According to HISS, a (010) slab of SnCu2Ca2 [No. 15] (8.4 Å slab) (remark: doubtful: it includes the strain energy of another functional's geometry) has a surface energy of 0.81 J/m². According to r2SCAN, Ta substituting for Hf in CuBiHfS4 [Imma] (1 in 4) has a lattice constant a of 7.384 Å, a lattice constant b of 7.616 Å, a lattice constant c of 10.86 Å, a mean distance from the doped site to its 6 nearest neighbours of 2.506 Å and a change in volume per atom of -1.526 %. At the r2SCAN+rVV10 level, a two-dimensional crystal of CrLiBr4 [No. 10] (1 monolayer) shows an electron effective mass of 1.16 electron masses. According to r2SCAN, a slab cut parallel to the (010) plane of ScSr2SbO6 (approximately 11 Å thick, with S on the outermost O sites) has an electron affinity of 5.17 eV. At the MACE-MPA-0 (machine-learned potential) level, the (001) surface of Sc6Ag5Sn [Immm] (14.4 Å film) shows a surface energy of 1.10 J/m². At the PBEsol level, a (11-20) slab of CuCoRhIr [No. 156] (6.6 Å slab) shows a density of states within about 0.2 eV of the Fermi level of 1.247 states/eV per atom, a spin polarisation near the Fermi level of -18.89 % and a largest spin moment on one atom of 1.902 μB. According to r2SCAN+SOC, Ca substituting for Mg in Mg3RhPd2Ga3 [P-62m] (1 in 9) (remark: doubtful: it includes the strain energy of another functional's geometry) has a substitution energy of -0.12 eV. According to PBEsol, a neutral vacancy on the Mg sublattice (V_Mg) in Rh2TaMg [No. 139] (supercell of 32 atoms) has a density of states within about 0.4 eV of the Fermi level of 0.400 states/eV per atom. At the PBEsol level, NiMnSe3 [No. 148] (remark: not the ground state) shows a volume of 17.0 Å³ per atom. According to HSEsol, a (010) slab of La5BaSb6 [No. 12] (13.9 Å slab) (remark: doubtful: it includes the strain energy of another functional's geometry) has a surface energy of 1.00 J/m². According to MACE-MPA-0 (machine-learned potential), substitutional As on the C site (As_C) (site 2 of 2) in 4H-SiC (1 out of 36) has a substitution energy of 3.10 eV. According to MS1, substitutional Sr on the Ba site (Sr_Ba) in La2MgBaO5 [No. 71] (1 out of 5) (remark: doubtful: it includes the strain energy of another functional's geometry) has a substitution energy of 0.30 eV. According to v2-sregTM, Sc4CSe3 [No. 65] has a density of states within about 0.4 eV of the Fermi level of 0.365 states/eV per atom. According to HSE06, a neutral N vacancy (site 3 of 5) in Hf5TiCN5 [Pm] (24-atom cell) has a density of states within about 0.4 eV of the Fermi level of 0.247 states/eV per atom. At the PBEsol level, a (11-20) slab of GaAu [No. 194] (5.8 Å slab) shows a work function of 4.40 eV. According to MACE-MPA-0 (machine-learned potential), Ga4Cu4Ca3 [No. 217] has a lowest optical phonon at the zone centre (negative if imaginary) of 71.38 cm⁻¹. According to r2SCAN, Hf substituting for Sr in cubic perovskite SrFeO3 [Pm-3m] (1 in 7) has a density of states within about 0.4 eV of the Fermi level of 0.200 states/eV per atom, a spin polarisation near the Fermi level of 1.83 %, a net spin moment of the cell of 29.36 μB and a largest spin moment on one atom of 3.575 μB. According to r2SCAN, InTlKF7 [No. 38] (remark: doubtful: the cell and its end members may not have kept one structure) has an energy of mixing from KTl2F7 and KIn2F7 in the Cmmm structure of 4.792 meV/atom. According to PBEsol, AuIn4Sb [R-3m] has a lowest optical phonon at the zone centre (negative if imaginary) of 26.43 cm⁻¹. According to SevenNet-l3i5 (machine-learned potential), AgEuSeF [No. 129] has a volume of 20.3 Å³ per atom. When AgEuSeF (P4/nmm) is measured, the volume is 19.89 Å³/atom (293 K, diffraction). According to PBEsol+DMFT, WFe4Al [F-43m] has a largest lasting moment of a d shell in the paramagnet of 0.886 μB and a largest instantaneous moment of a d shell of 1.982 μB. According to LDA, V4C2PS [P-6m2] has a density of states within about 0.2 eV of the Fermi level of 0.561 states/eV per atom. According to r2SCAN, substitutional Pd on the Cu site (Pd_Cu) in ZnCu2GeTe4 [No. 121] (with 12.5% palladium) has a calculated gap between filled and empty levels of 0.000 eV. At the r2SCAN level, a (100) slab of IrNb2Si2 [No. 127] (12.2 Å slab) shows a surface energy of 2.43 J/m².